Benchmark for C6H10Br2Cl2CuN8 (P21/c)

Volume. Calculations give 11.54 Å³/atom with r²SCAN+rVV10. Measurements give 11.96 Å³/atom (293 K, diffraction).